Calculated properties

[rev-vdW-DF2] moncheite (PtTe2): volume = 25 Å³/atom; vs experiment: volume 24.43 Å³/atom (diffraction)
[PBEsol] α-InCuSe2, +0.75% biaxial strain in the (001) plane: volume = 24 Å³/atom; vs experiment: unstrained InCuSe2 (I-42d): volume 24.24 Å³/atom (diffraction)
[r²SCAN] cubic CsGeBr3 (Pm-3m): volume = 34 Å³/atom
[PBE+D3(BJ)] Mo3NbS3Se2Te3 (Pm), +1.5% uniaxial strain along [100]: volume = 21 Å³/atom
[RPBE] C15 Al2Sc: volume = 19 Å³/atom
[PBEsol] HgMg (R-3m): volume = 21 Å³/atom; vs experiment: HgMg (Pm-3m): volume 20.35 Å³/atom (diffraction)
[MACE-MPA-0 (machine-learned potential)] Fe2Sr3O5 (Immm), +1% biaxial strain in the (001) plane: volume = 15 Å³/atom
[PBEsol] KTaO3 (Pm-3m): volume = 13 Å³/atom; vs experiment: volume 12.69 Å³/atom (298 K, diffraction)
[rigid-ion Morse (force field)] t-ZrO2, -1.6% biaxial strain in the (001) plane (remark: doubtful): volume = 11 Å³/atom; vs experiment: unstrained ZrO2 (P42/nmc): volume 11.16 Å³/atom (diffraction)
[Stillinger-Weber (force field)] ZnHg2Cd2Se5 (Imm2): volume = 27 Å³/atom
[r²SCAN] MgHg4S5 (I-4), +3% uniaxial strain along [110]: volume = 26 Å³/atom
[PBE] Hf2NbTiO8 (P-42m), -0.8% uniaxial strain along [001]: volume = 11 Å³/atom
[MACE-MPA-0 (machine-learned potential)] Ti5Ge3 (P6_3/mcm), +2% biaxial strain in the (0001) plane: volume = 17 Å³/atom; vs experiment: unstrained Ti5Ge3 (P63/mcm): volume 16.06 Å³/atom (diffraction)
[PBE] Sr2ZrTiO6 (Amm2), started as Cm: volume = 14 Å³/atom
[MACE-MPA-0 (machine-learned potential)] wurtzite CdS (P63mc): volume = 26 Å³/atom; vs experiment: volume 25.12 Å³/atom (diffraction)
[SevenNet-l3i5 (machine-learned potential)] Pt3PdGeSi3 (Pm): volume = 16 Å³/atom